DFT results

Crystal	Symmetry	Case	experiment	Theory	Remark	Result
SrPbPI	-	sheet	-	PBEsol+D3	doubtful	EA 4.78 eV
Cd2HgSe6Zn3	P3m1	-	-	MACE-MPA-0+D3(BJ) (machine-learned potential)	-	Voigt–Reuss–Hill shear modulus 15.69 GPa; polycrystalline Young's modulus (Hill) 42.94 GPa; elastic stiffness constant C11 74.35 GPa; elastic stiffness constant C12 44.61 GPa; elastic stiffness constant C13 37.41 GPa; elastic stiffness constant C33 105.4 GPa
HZO	Pmmn	+2% biaxial strain in the (001) plane	-	GLLB-SC	-	calculated Eg (direct) 6.939 eV
PtBrCl	Cc	-	-	rev-vdW-DF2	-	volume per atom 25.2 Å^3/atom
arsenic triselenide	C2/m	-	-	PET-OMAD-S+D3(BJ) (machine-learned potential)	without LO-TO splitting	maximum zone-center phonon frequency (no LO-TO splitting) 238 cm⁻¹
TaSi2	Cmcm	-	-	r²SCAN+rVV10	-	DOS near EF (about ±0.2 eV) 0.374 states/eV per atom
HfS8Sn3	Cmmm	at 1.5 GPa	-	PET-OMat-S (machine-learned potential)	-	volume per atom 22.8 Å^3/atom
C3Ge3Si4Ta2	P3m1	-	-	LAK	-	DOS near EF (about ±0.4 eV) 0.346 states/eV per atom
SiO2	R32	-	SiO2 (amorphous, fused quartz): Young's modulus = 72.4 GPa; SiO2 (amorphous, glass): shear modulus = 31 GPa	rigid-ion Morse (force field)	-	Voigt–Reuss–Hill shear modulus 23.46 GPa; polycrystalline Young's modulus (Hill) 62.80 GPa; elastic stiffness constant C11 66.72 GPa; elastic stiffness constant C12 35.17 GPa; elastic stiffness constant C13 70.90 GPa; elastic stiffness constant C33 243.6 GPa
HfMoO8Ti2	Imm2	-	-	r2SCAN	-	DOS near EF (about ±0.4 eV) 0.190 states/eV per atom; near-EF spin polarization 95.97 %; max. atomic spin moment ms 1.560 μ_B
rock-salt strontium telluride	-	-	-	LAK	-	enthalpy of formation -1.91 eV/atom
HfNbO4	Pc	-	-	MACE-MPA-0 (machine-learned potential)	-	bulk modulus B 218 GPa
beta-gallium(II) sulfide	-	+1.5% biaxial strain in the (0001) plane	-	PBE+D3(BJ)	-	wavenumber of the lowest-lying optical phonon at the Brillouin zone centre (negative if imaginary) 22.68 cm⁻¹
CSiSnTa	P3m1	-	-	r2SCAN	-	mass density 8.319 g/cm³; average nearest-neighbor distance 2.185 Å; unit-cell parameter a 3.196 Å; lattice constant c 23.00 Å; ⟨d⟩ from the Ta site to its 4 NNs 2.781 Å
scandium aluminate	R3c	-	-	PBE	-	calculated Eg 4.76 eV
ZrGa2-type Al2Ti	-	-1.5% biaxial strain in the (001) plane	unstrained Al2Ti (Cmmm): volume = 16.09 Å³/atom (diffraction)	PET-OMat-S (machine-learned potential)	-	volume per atom 15.6 Å^3/atom